Calculations on Mn₅Ga₃ (Cmmm) with DFT (r2SCAN) yield a largest atomic moment of 3.56 μB, a magnetisation of 0.00 T, a size of the spin polarisation at Fermi level of 0.00 % and a lead of parallel spins over the best other order of -60 meV per magnetic atom.
Calculations on YSb₃S₆ (P2₁/m) with diffusion Monte Carlo on cohesion (with LDA's fixed nodes, against r2SCAN+rVV10) yield a correction by diffusion Monte Carlo to the cohesive energy of -0.16 eV per atom.
Calculations on Ta₃Ge (I4̄) with DFT (r2SCAN) yield a volume of 17.3 Å³ per atom.
Calculations on euclase (BeAlSiO₄(OH)) with hybrid DFT (HSE06) yield a calculated band gap of 7.57 eV.
Calculations on CCl₂F₂ (Fdd2) with r2SCAN+rVV10 yield a volume of 18.8 Å³ per atom.
Calculations on MgPt2Si2 (C2/m) with DFT (r2SCAN) yield a shear modulus of 60 GPa and a Young's modulus of 158 GPa.
With hybrid DFT (HSE06), we obtain for Tl₂BiSbTe₄ (R3̄m) a calculated band gap of 0.49 eV.
With DFT (r2SCAN), we obtain for Fe₈Ir (I4/mmm) a calculated band gap of 0.00 eV.
With DFT (r2SCAN), we obtain for K₆CdF₈ (Fm3̄m) a volume of 19.5 Å³ per atom.
With r2SCAN+U, we obtain for Ag₂Mn₂Fe(PO₄)₃ (C2) a largest atomic moment of 4.32 μB, a magnetisation of 0.25 T and a lead of parallel spins over the best other order of -14 meV per magnetic atom.
With r2SCAN+rVV10, we obtain for a (112)-oriented AuCl surface (I4₁/amd) a surface energy of 0.35 J/m².
Calculations on Zr3Ni3Sb4 (I-43d) (no spin) with DFT (r2SCAN) yield a density of 8.28 g/cm³ and a cohesive energy of 4.84 eV/atom.
Calculations on Ca₂Ta₂O₇ (Cmcm) with DFT (r2SCAN) yield a bulk modulus of 150 GPa.
With DFT (r2SCAN), we obtain for Ni₁₂Pt₃Al (P4/mmm) a density of 11.72 g/cm³, an energy above competing phases of 39 meV/atom, a cohesive energy of 4.94 eV/atom and a states at Fermi level of 1.12 per eV per atom.
With DFT (r2SCAN), we obtain for Y₃InO₆ (R3̄) a density of 5.48 g/cm³, an energy above competing phases of 9 meV/atom and a cohesive energy of 6.54 eV/atom.
Calculations on Er₃Fe₂Si₃ (Cmcm) with DFT (r2SCAN) (remark: 4f levels left out) yield a calculated band gap of 0.00 eV.
With DFT (r2SCAN), we obtain for the (101) surface of TiWP2 (Imm2) a surface energy of 2.24 J/m².
With HSE06+D3, we obtain for CsPrZnTe₃ (Cmcm) a volume of 35.5 Å³ per atom. Measurements on CsPrZnTe3 (Cmcm) find a volume of 37.15 Å³/atom (153 K, diffraction).
Calculations on Nd2LuOs2 (Immm) with DFT (r2SCAN) yield a formation energy of -0.13 eV per atom.
With HSE06+D3, we obtain for Cd₄ZnSe₅ (Cmc2₁) a magnetic moment of 0.00 μB per atom.
With hybrid DFT (HSE06), we obtain for Cs₂CoPd₂Se₄ (Fmmm) a calculated band gap of 1.82 eV.
With r2SCAN+rVV10, we obtain for CrMoTe₄ (P6̄m2) a density of 6.91 g/cm³, an energy above competing phases of 86 meV/atom, a cohesive energy of 3.55 eV/atom and a states at Fermi level of 0.15 per eV per atom.
Calculations on the (10-11) surface of Pd4Al3Ge (R3) with DFT (r2SCAN) yield a surface energy of 1.29 J/m².
With DFT (r2SCAN), we obtain for MnFe₃Al (P2₁/c) a density of 6.58 g/cm³, an energy above competing phases of 66 meV/atom, a cohesive energy of 4.25 eV/atom and a states at Fermi level of 0.56 per eV per atom.
Calculations on Heusler Ru₂CrGe with DFT (r2SCAN) yield a bulk modulus of 252 GPa.
Calculations on K3NaSn3Se8 (P4/nbm) with r2SCAN+rVV10 yield a magnetic moment of 0.00 μB per atom.
Calculations on Mg₂TeSe (R3m) with DFT (r2SCAN) yield a density of 3.54 g/cm³, an energy above competing phases of 30 meV/atom and a cohesive energy of 3.29 eV/atom.
Calculations on Li2BaSe2 (I4/mmm) with AFQMC on cohesion (against r2SCAN) yield a correction by AFQMC to the cohesive energy of 0.05 eV per atom.
With derived from diffusion Monte Carlo on cohesion (with LDA's fixed nodes) and from the RPA on formation and cohesion (on r2SCAN's orbitals), we obtain for S (R-3) a shortfall of the RPA's cohesive energy of 0.10 eV per atom.
Calculations on Lu₆Ni₂Ga (Immm) with DFT (r2SCAN) yield a magnetic moment of 0.00 μB per atom.
With DFT (r2SCAN), we obtain for LaMg2H7 (P41212) a bulk modulus of 67 GPa.
Calculations on the (102) surface of NiGa2 (I4/mmm) (no spin) with r2SCAN+rVV10 yield a surface energy of 1.63 J/m².